First-principles data

crystal, space group, system, method, V/N [Å³/atom], lab value
V2Cr2C3, C2/m, +0.5% biaxial strain in the (001) plane, MACE-MPA-0 (machine-learned potential), 9.5, -
PdRu8, I4/mmm, -, HSE, 13.4, -
H2Zn2O3, P-3m1, -, r²SCAN+rVV10, 8.5, -
CePdSi, P6_3/mmc, -, r²SCAN, 20.5, -
ordered Hg0.375Zn0.625S0.75Se0.25, P3m1, -1.6% equibiaxial strain in (0001), Stillinger-Weber (force field), 22.0, -
RuTiTaO6, P4_2nm, -0.5% equibiaxial strain in (001), r²SCAN, 11.0, -
CCl3F3Si, C2/m, -, r²SCAN+D3(BJ), 20.7, volume = 21.24 Å³/atom (diffraction)
Mg3Pt2In2, R-3m, -, PET-OMat-S (machine-learned potential), 19.6, -
Ba2Al2O5, P4/mmm, under 5 GPa, HSE, 12.8, -
LiMnC2O6, R-3, -, r²SCAN, 9.2, -
FrK2AgAu2P2, C2/m, -, r²SCAN, 28.3, -
Al4Zr2C5, R-3m, +1.5% equibiaxial strain in (10-10), GGA-PBEsol, 12.2, unstrained Al4Zr2C5 (R3m): volume = 11.86 Å³/atom (diffraction)